[PBE+U] Gd2Ni7P4 (Pmn21): net magnetization = 1.1 Bohr magnetons per atom
[PBE+D3(BJ)] TaMo2ReS8 (Pmm2), +1% biaxial strain in the (010) plane: m_h* (harmonic average over directions) = 0.679 mₑ, energy difference ΔE with respect to the unstrained lattice = 2.764 meV/atom, mean biaxial stress (tension positive) = 2.681 GPa
[DFT-PBEsol] monoclinic RbO3Cl (P21/m), with the lattice vectors of KO3Cl: wavenumber of the lowest-lying optical phonon at the Brillouin zone centre (negative if imaginary) = 39.22 1/cm, average ε_∞ = 2.445, directionally averaged long-wavelength refractive index = 1.564; vs experiment: unstrained RbO3Cl (R3m): refractive index = 1.484 (powder, at 589 nm, along c, grain immersion in white light)
[DFT-r2SCAN] tetragonal hafnium niobium titanium oxide (Hf2NbTiO8) (I-42m): ρ_calc = 8.123 g/cm³, mean distance to the closest neighbouring atom = 1.974 Å, unit-cell parameter a = 4.997 Å, lattice parameter c = 10.24 Å, average distance from the Nb site to its 8 nearest neighbors = 2.168 Å
[DFT-PBE] rhombohedral cadmium zinc oxide (CdZnO2) (R3m), biaxially strained by +1% in the (11-20) plane: energy difference ΔE with respect to the unstrained lattice = 1.357 meV/atom, mean biaxial stress (tension positive) = 1.612 GPa
[GFN1-xTB (tight binding)] monoclinic Ga4P2AsSb (Cm) (remark: without LO-TO splitting): highest phonon wavenumber at q = 0 (without LO–TO splitting) = 315 1/cm
[PET-OMAD-S (machine-learned potential)] trigonal yttrium scandium gallium nitride (YSc2Ga3N6) (P3m1): ΔE_f = -1.0 eV per atom
[mBJ] Ca2ScNbO6 (P4/mmm): calculated E_g^dir = 2.337 eV